Compound; Symmetry; Case; Method; Remark; Result; measured
MnP-type rhodium silicide; -; -; DFT (r2SCAN); -; "density 7.967 g/cm³; mean distance to the nearest neighbour 2.409 Å; lattice constant a 5.543 Å; lattice constant b 3.086 Å; lattice constant c 6.384 Å; mean distance from Si to its 8 nearest neighbours 2.505 Å"; density = 8.071 g/cm³ (MnP type, X-ray density), a = 5.552, b = 3.064, c = 6.374 Å (single crystal, single-crystal X-ray diffraction, on the paper's own axes)
CuAgAl2Se4; Pc; 2 + 2 superlattice; PET-MAD-S 1.6 (machine-learned potential); -; "shear modulus (Hill average) 22.14 GPa; Young's modulus (Hill average) 59.16 GPa"; -
NaAgO; Pmmm, orthorhombic; (1,1) superlattice; DFT (r2SCAN); -; mean distance from Na to its 2 nearest neighbours 2.367 Å; -
Co4Mn2TiSb; P4/nmm, tetragonal; (2,2) superlattice; PET-OMat-S (machine-learned potential); -; bulk modulus 151 GPa; -
NiPdGeSi; Pm, monoclinic; (2,2) superlattice; WC; -; density of states within about 0.4 eV of the Fermi level 0.298 states/eV per atom; -
GeC; -; sheet, two layers, turned 180°, C over a hollow; SCAN; -; calculated band gap 1.3 eV; -
ordered K0.5Na0.5Au; P4/mmm, tetragonal; -; DFT-PBE; -; calculated band gap 0.0 eV; -
AlB2N3; P3m1, trigonal; -; DFT (LDA); doubtful: it includes the strain energy of another functional's geometry; formation energy -1.2 eV/atom; -
gallium(II) sulfide; -; 2D sheet; PET-OMat-S (machine-learned potential); doubtful: it includes the strain energy of another functional's geometry; formation energy -0.7 eV/atom; -
MoSTe; -; 2D sheet; PBE+D3(BJ); doubtful; electron affinity 4.8 eV; -
CaPbCl4; R-3m, rhombohedral; (1,1) superlattice; DFT-PBEsol; -; mean electron effective mass 0.72 m_e; -
Zn3Cd3S2Se2Te2; Pc, monoclinic; (2,2) superlattice; DFT-PBE; -; volume 27 Å³/atom; -
ordered AlSe0.5S0.5; -; 2D sheet; BLYP+D3; doubtful; ionization energy 5.7 eV; -
Mn3Fe3SnGe; P3m1, trigonal; (2,2) superlattice; MACE-MPA-0 (machine-learned potential); -; bulk modulus 90 GPa; -
Cu3Ga; P63/mmc, hexagonal; -; SevenNet-0 (machine-learned potential); -; volume 13 Å³/atom; -
ordered ZrMo0.5W0.5N2; P-6m2, hexagonal; (1,1) superlattice; DFT (r2SCAN); -; density of states within about 0.4 eV of the Fermi level 0.391 states/eV per atom; -
Al2LaYO6; R32, rhombohedral; (1,1) superlattice; DFT-PBEsol; -; "density 5.980 g/cm³; mean distance to the nearest neighbour 1.985 Å; lattice constant a 5.315 Å; lattice constant c 12.87 Å; mean distance from La to its 12 nearest neighbours 2.661 Å; mean distance from Y to its 12 nearest neighbours 2.654 Å"; -
ordered In0.5Ga0.5Se; -; 2D sheet; PBE+D3; doubtful; ionization energy 6.0 eV; -
Ru4Ir2CoNi; Pmmn; 2 + 2 superlattice; DFT-PBE; -; volume 13 Å³/atom; -
PbGeSe2Te; -; sheet, two layers, parallel, Se over Pb; DFT (LDA); doubtful; work function 6.0 eV; -
Fe2Ni2Co; P4/m, tetragonal; (1,1) superlattice; DFT-PBEsol; -; net magnetic moment 1.6 μB/atom; -
BaSrMnWO6; F-43m, cubic; (1,1) superlattice; DFT-PBEsol; -; formation energy -2.5 eV/atom; -
RbO; Immm, orthorhombic; -; MACE-MPA-0+D3(BJ) (machine-learned potential); -; volume 22 Å³/atom; -
1T-titanium diselenide; -; -; rev-vdW-DF2; doubtful; density of states within about 0.4 eV of the Fermi level 0.317 states/eV per atom; -
MgZnSnSiO6; R3; 1 + 1 superlattice; rigid-ion Morse (force field); -; "elastic constant C44 89.70 GPa; highest zone-centre vibration of the computed cell 862.9 cm⁻¹; Poisson's ratio (Hill average) 0.305; longitudinal speed of sound in a polycrystal 7.825 km/s; transverse speed of sound in a polycrystal 4.147 km/s; elastic Debye temperature 641.7 K"; -
ordered Mg0.5Cd0.5GeAs2; I-4, tetragonal; (1,1) superlattice; MACE-MPA-0 (machine-learned potential); -; "shear modulus (Hill average) 19.66 GPa; Young's modulus (Hill average) 52.67 GPa; highest zone-centre vibration of the computed cell 275.4 cm⁻¹; Poisson's ratio (Hill average) 0.340; longitudinal speed of sound in a polycrystal 4.175 km/s; transverse speed of sound in a polycrystal 2.057 km/s"; -
NbMoSSeTe2; P3m1, trigonal; (2,2) superlattice; DFT (LDA); -; "density of states within about 0.4 eV of the Fermi level 0.458 states/eV per atom; largest spin moment on one atom 0.000 μB"; -
Mn2Ni2SeSTe2; P3m1; 1 + 1 superlattice; revTPSS; doubtful: it includes the strain energy of another functional's geometry; formation energy -0.2 eV/atom; -
ordered AlAs0.5P0.5; Pmmn, orthorhombic; (4,4) superlattice; SCAN; doubtful: it includes the strain energy of another functional's geometry; formation energy -0.3 eV/atom; -
HfSeTe; -; 2D sheet, parallel-stacked bilayer, Te on top of Te; PBE+D3(BJ); -; "lattice constant a 3.803 Å; mean distance to the nearest neighbour 2.737 Å; height between the outermost atoms 9.774 Å; spacing of the two layers' centres 6.394 Å"; -
indium monoselenide; -; 2D sheet; SCAN; -; electron affinity 4.3 eV; -
Sb2Se2Te; -; 2D sheet, double layer, interlayer rotation 180°, Se–Se eclipsed across the interface; DFT (LDA); -; calculated smallest direct gap 0.697 eV; -